[HSE06] ilmenite-type LiNbO3 in R-3 (remark: without LO-TO splitting): highest Γ-point phonon frequency = 810 1/cm [measured: highest zone-centre phonon 738 cm⁻¹ (powder, Raman scattering)]
[HSE06] Ti2Po3O10 in P-1 (remark: without LO-TO splitting): highest Γ-point phonon frequency = 784 1/cm